Computed values

DFT-PBEsol gives Ta (space group Im-3m) a volume of 18 Å³ per atom. Experiment gives it a volume of 18.01 Å³/atom (diffraction).